compound	space group	theory	remark	result	lab value
Na4NiRuO6	C2	DFT (r2SCAN)	-	antiferromagnetic-to-paramagnetic transition temperature 97 K; mean-field ordering temperature 187 K; Curie–Weiss θ 29 K; magnon energy bandwidth 94 meV; highest magnon speed 11 km s⁻¹; min. magnon speed 3.9 km s⁻¹	-
Zr4FeIr	I422	DFT (r2SCAN)	-	antiferromagnetic-to-paramagnetic transition temperature 49 K; mean-field ordering temperature 62 K; Curie–Weiss θ -116 K; magnon energy bandwidth 35 meV	-
Ti2PtZn	I4/mmm	DFT (r2SCAN)	-	antiferromagnetic-to-paramagnetic transition temperature 190 K; Curie–Weiss θ 207 K; highest magnon speed 19 km s⁻¹	-
V2Ga	Cmcm	DFT (r2SCAN)	The state that began with all its spins parallel has lost its moments, and lies 6.0 meV per spin above this order in r2SCAN, which is far less than parallel spins do in the model. So its spins don't follow the model, and none of these values can be relied on	antiferromagnetic-to-paramagnetic transition temperature 218 K	-
LaMn4Al8	I4/mmm	DFT (r2SCAN)	With all its spins parallel, the crystal lies 9.5 meV per spin above this order in r2SCAN, which is far less than in the model. So its spins don't follow the model, and none of these values can be relied on	antiferromagnetic-to-paramagnetic transition temperature 491 K; mean-field ordering temperature 750 K; Curie–Weiss θ -475 K; magnon energy bandwidth 231 meV; highest magnon speed 67 km s⁻¹	-
V3Sn	Pm-3n	DFT (r2SCAN)	The state that began with all its spins parallel has lost its moments, and lies 55 meV per spin above this order in r2SCAN, which is far less than parallel spins do in the model. So its spins don't follow the model, and none of these values can be relied on	antiferromagnetic-to-paramagnetic transition temperature 209 K	-
SrCoZn3	Pm-3m	DFT (r2SCAN)	The state that began with all its spins parallel has lost its moments, and lies 37 meV per spin above this order in r2SCAN, which is far less than parallel spins do in the model. So its spins don't follow the model, and none of these values can be relied on	antiferromagnetic-to-paramagnetic transition temperature 136 K; mean-field ordering temperature 345 K; magnon energy bandwidth 183 meV	-
Sc3CuIn2	P4/mmm	DFT (r2SCAN)	-	antiferromagnetic-to-paramagnetic transition temperature 148 K; Curie–Weiss θ 250 K; highest magnon speed 21 km s⁻¹	-
CoRuZnSn	F-43m	DFT (r2SCAN)	-	antiferromagnetic-to-paramagnetic transition temperature 360 K	-
CoNiZnAl	P4mm	DFT (r2SCAN)	The state that began with all its spins parallel has lost its moments, and lies 43 meV per spin above this order in r2SCAN, which is far less than parallel spins do in the model. So its spins don't follow the model, and none of these values can be relied on	antiferromagnetic-to-paramagnetic transition temperature 277 K; Curie–Weiss θ -789 K; highest magnon speed 230 km s⁻¹; min. magnon speed 98 km s⁻¹	-
VCrPd	P4/nmm	DFT (r2SCAN)	The state that began with all its spins parallel has lost its moments, and lies 98 meV per spin above this order in r2SCAN, which is far less than parallel spins do in the model. So its spins don't follow the model, and none of these values can be relied on	antiferromagnetic-to-paramagnetic transition temperature 1650 K; mean-field ordering temperature 2880 K; Curie–Weiss θ -4140 K; magnon energy bandwidth 802 meV; highest magnon speed 160 km s⁻¹; min. magnon speed 100 km s⁻¹	-
FeGeOTe	Pbcm	DFT (r2SCAN)	-	antiferromagnetic-to-paramagnetic transition temperature 158 K; mean-field ordering temperature 268 K; Curie–Weiss θ -133 K; magnon energy bandwidth 50 meV; highest magnon speed 12 km s⁻¹; min. magnon speed 4.0 km s⁻¹	-
GdZnSbO	P4/nmm	DFT (r2SCAN)	-	antiferromagnetic-to-paramagnetic transition temperature 2.9 K	-
CsMnAs	P4/nmm	DFT (r2SCAN)	-	antiferromagnetic-to-paramagnetic transition temperature 318 K; mean-field ordering temperature 906 K; Curie–Weiss θ -1680 K; magnon energy bandwidth 101 meV; highest magnon speed 31 km s⁻¹; min. magnon speed 9.5 km s⁻¹	-
RuO2	Pa-3	DFT (r2SCAN)	The state that began with all its spins parallel has lost its moments, and lies 5.9 meV per spin above this order in r2SCAN, which is far less than parallel spins do in the model. So its spins don't follow the model, and none of these values can be relied on	antiferromagnetic-to-paramagnetic transition temperature 139 K; mean-field ordering temperature 278 K; min. magnon speed 52 km s⁻¹	-
EuPdGe3	I4mm	r2SCAN+U	-	antiferromagnetic-to-paramagnetic transition temperature 10 K; mean-field ordering temperature 11 K; Curie–Weiss θ -17 K; magnon energy bandwidth 0.99 meV	Néel temperature 12.2 K (by Mössbauer spectroscopy, on a powder)
CrRh	Cmmm	DFT (r2SCAN)	-	antiferromagnetic-to-paramagnetic transition temperature 1020 K; highest magnon speed 79 km s⁻¹	-
C12H12CoN2O6V2	P-1	r2SCAN+rVV10	-	antiferromagnetic-to-paramagnetic transition temperature 1.0 K	-
MnIr2Al8	Immm	DFT (r2SCAN)	-	antiferromagnetic-to-paramagnetic transition temperature 170 K; mean-field ordering temperature 249 K; Curie–Weiss θ 148 K; magnon energy bandwidth 93 meV; highest magnon speed 32 km s⁻¹	-
GdOBr	P4/nmm	r2SCAN+rVV10	-	antiferromagnetic-to-paramagnetic transition temperature 1.9 K	-
Sr3Co2O4Cl2	I4/mmm	DFT (r2SCAN)	-	antiferromagnetic-to-paramagnetic transition temperature 211 K; mean-field ordering temperature 347 K; Curie–Weiss θ -171 K; magnon energy bandwidth 80 meV; highest magnon speed 25 km s⁻¹; min. magnon speed 0.14 km s⁻¹	-
Tl2Mn2VSe4	C2/m	DFT (r2SCAN)	-	antiferromagnetic-to-paramagnetic transition temperature 311 K	-
Ca5MnP4	Cm	DFT (r2SCAN)	-	antiferromagnetic-to-paramagnetic transition temperature 27 K	-
Mg2MoO4	P4122	DFT (r2SCAN)	-	antiferromagnetic-to-paramagnetic transition temperature 79 K	-